Simulation summary

formula	symmetry	theory	volume [Å³ per atom]	experiment
zinc-blende BeO	-	PET-MAD-S 1.6 (machine-learned potential)	6.8	BeO (P63mc): volume = 6.90 Å³/atom (diffraction)
Y6ScGaN8	P2/m	PET-OMAD-S (machine-learned potential)	13.3	-